Computed values

Crystal & Symmetry & System & Functional & Remark & Result & measured \\
\hline
PbCl2-type calcium fluoride & - & - & PET-MAD-S 1.6 (machine-learned potential) & without LO-TO splitting & highest-frequency Γ mode without LO–TO splitting 427 cm^-1 & CaF2 (fluorite, Fm-3m): highest zone-centre phonon = 323 cm⁻¹ (single crystal, 300 K, Raman spectroscopy) \\
rhombohedral LaPd2Al & No. 166 & - & optB88-vdW & - & calculated E_gap 0.00 eV & - \\
monoclinic BaSrPdPtH8 & No. 8 & - & r²SCAN & - & calculated density 5.564 g/cc; average nearest-neighbour interatomic distance 1.820 Å; a-axis length 8.473 Å; b 5.038 Å; unit cell dimension c 8.469 Å; lattice parameter β (conventional cell) 118.0 ° & - \\
tetragonal digallium pentatelluride & No. 87 & +2.4% shear strain between [001] and [110] & HSE06 & - & calculated smallest valence-to-conduction band gap at the same k-point 1.701 eV & Ga2Te5 (I4/m): smallest direct gap = 1.36 eV (film, optical absorption corrected for scattering) \\
rhombohedral Ba3MgC4N8 & No. 166 & - & N12-SX & - & calculated E_gap 3.72 eV & - \\
tetragonal Y2ZnIn & No. 123 & +1.2% uniaxial strain along [001] & MACE-MPA-0 (machine-learned potential) & - & wavenumber of the lowest-lying optical phonon at the Brillouin zone centre (negative if imaginary) 89.28 cm^-1 & - \\
cubic ZrNiCuIn & No. 216 & - & HSE06 & - & stiffness matrix element C44 81.41 GPa; isotropic Poisson ratio (VRH) 0.307; longitudinal sound velocity v_l (polycrystalline) 5.039 km/s; transverse acoustic velocity v_T in polycrystalline form 2.659 km/s; θ_D from elastic constants 352.3 K & - \\
cubic Nb2MoIr & No. 225 & - & PET-OMAD-S (machine-learned potential) & - & wavenumber of the lowest-lying optical phonon at the Brillouin zone centre (negative if imaginary) 133.7 cm^-1 & - \\
cubic Tl3NbSe4 & No. 217 & - & TPSSh & - & calculated E_gap 2.63 eV & - \\
KNa2CuO2 & I4mm & - & LDA & doubtful: it includes the strain energy of another functional's geometry & enthalpy of formation -1.26 eV atom⁻¹ & - \\
HfCu2Si2 & I4/mmm & - & HSE06 & doubtful: it includes the strain energy of another functional's geometry & enthalpy of formation -0.39 eV atom⁻¹ & - \\
tetragonal TiNiPt5 & No. 123 & - & WC & - & near-Fermi-level density of states (DOS, window half-width ≈ 0.2 eV) 1.476 states/eV per atom; spin polarization around the Fermi energy -18.79 %; largest local magnetic moment (spin contribution) 0.602 μB & - \\